Compound	Symmetry	System	Method	Result	experiment
MgCd4Te5	R3m	+2.25% uniaxial strain along [1-100]	LDA	cell volume per atom 34 Å³ per atom	-
Zn4Cd2SeS5	P1, no. 1	-	PBEsol	effective mass of electrons 0.14 mₑ	-
HfLiNO	P-6m2, no. 187	-	PBEsol	cell volume per atom 12 Å³ per atom	-
rhombohedral Sb	R-3m	-	r2SCAN	cell volume per atom 32 Å³ per atom	volume = 30.14 Å³/atom (diffraction)